Task: estimate the GGA-PBEsol result for titanium tantalum germanide (TiTa2Ge6) in #21 (+1.6% uniaxial strain along [001]).
Answer: electronic DOS in a window of about ±0.2 eV centered on the Fermi energy 0.272 states/eV per atom and longitudinal stress in uniaxial tension (+) or compression (−) 5.615 GPa

Q: What does HSE06+BSE give for C4H6 in #12?
A: The exciton binding energy (lowest direct state) is 2.231 eV, the spectral position of the lowest-energy bright exciton is 4.296 eV and the refractive index at λ = 589 nm from the Bethe–Salpeter equation is 1.744.

Q: What does r2SCAN+rVV10 give for V2Ti4C3N3 in P3m1?
A: The total magnetic moment per atom is 0.21 μB/atom.

Task: estimate the PET-OMat-S (machine-learned potential) result for intermetallic LuCo2Ni in #123.
Answer: frequency of the lowest Γ-point optical mode (negative values denote imaginary frequencies) 76.06 cm-1

Task: estimate the GGA-PBEsol result for a 2D sheet of GeSb2Te4 (-2% uniaxial strain along a shortest lattice vector).
Answer: calculated electronic band gap 0.30 eV

Q: What does r²SCAN give for intermetallic MnPd in #123 (+1% biaxial strain in the (001) plane) (remark: not the ground state)?
A: The average volume per atom is 15.1 A^3/atom.
As measured, unstrained MnPd (P4/mmm) has a volume of 14.84 Å³/atom (diffraction).

Q: What does r²SCAN give for SiGeC2 in P3m1 (at 4 GPa)?
A: The average volume per atom is 10.9 A^3/atom.

Q: What does PBEsol+D3(BJ) give for thallium indium chloride (TlInCl6) in #5 (-1.2% biaxial strain in the (001) plane) (remark: doubtful)?
A: The hole effective mass (harmonic mean over directions) is 2.743 m_e.

Task: estimate the HSE result for CdHg4SeTe4 in Imm2 (-1% biaxial strain in the (001) plane).
Answer: average volume per atom 33.8 A^3/atom

Q: What does GGA-PBEsol give for intermetallic Co3Al4 in #139 (+0.75% biaxial strain in the (001) plane)?
A: The total magnetic moment per atom is 0.34 μB/atom.

Task: estimate the GGA-PBEsol result for calcium tin selenide (Ca2SnSe4) in #65 (remark: without LO-TO splitting).
Answer: highest optical phonon frequency at Γ 242 cm-1

Q: What does HLE16 give for Be4CdS3Te2 in #44 (+2.25% shear strain between [001] and [100]) (remark: doubtful)?
A: The average electron effective mass is 0.50 m_e.

Task: estimate the AM05 result for palladium indium fluoride (PdInF6) in #2 (+2.4% uniaxial strain along [100], other dimensions held) (remark: doubtful: the average over energy may be far from the value at the Fermi level itself, and can even change the other way).
Answer: electronic DOS in a window of about ±0.2 eV centered on the Fermi energy 0.586 states/eV per atom

Q: What does HSE give for ZrHf3O2Te2 in #156?
A: The formation energy from the elements is -1.28 eV per atom.

Q: What does HSE give for InSb in Pmna?
A: The average volume per atom is 28.0 A^3/atom.
As measured, InSb (F-43m) has a volume of 34.12 Å³/atom (diffraction).

Q: What does MACE-MPA-0 (machine-learned potential) give for BiSbTe2O7 in #12?
A: The average volume per atom is 17.5 A^3/atom.

Q: What does r²SCAN give for HfZrIr2Co2In2 in P-4m2?
A: The longitudinal acoustic velocity (polycrystalline average) is 4.678 km s⁻¹, the polycrystalline shear wave velocity is 2.446 km s⁻¹ and the Debye temperature derived from elastic moduli is 320.5 K.

Task: estimate the rSCAN result for GaAlSe2 in I4/mcm (+1.5% biaxial strain in the (001) plane, other dimensions held).
Answer: energy relative to the unstrained structure 1.997 meV atom⁻¹ and average of the two in-plane principal stresses (tension taken as positive) 0.971 GPa

Q: What does HSE give for KF5 in I41/amd (remark: doubtful: it includes the strain energy of another functional's geometry)?
A: The formation energy from the elements is -0.71 eV per atom.

Task: estimate the GGA-PBEsol result for KSbF6 in #225 (+1.5% uniaxial strain along [001]).
Answer: energy relative to the unstrained structure 0.179 meV atom⁻¹ and longitudinal stress in uniaxial tension (+) or compression (−) 0.529 GPa

Task: estimate the HSE result for Sn2ZnMgP4O16 in #12 (-1.5% biaxial strain in the (001) plane).
Answer: calculated minimum direct band gap 5.107 eV

Q: What does N12-SX give for BaCuBiS3 in P21/m?
A: The calculated minimum direct band gap is 1.905 eV.

Q: What does r²SCAN give for Rb2UF6 in P-62m?
A: The total magnetic moment per atom is 0.22 μB/atom.

Task: estimate the SOGGA result for SnPb5Se3S3 in #123.
Answer: elastic stiffness coefficient c44 16.35 GPa, polycrystalline Poisson's ratio ν (Hill average) 0.279, longitudinal acoustic velocity (polycrystalline average) 3.566 km s⁻¹, polycrystalline shear wave velocity 1.976 km s⁻¹ and Debye temperature derived from elastic moduli 220.4 K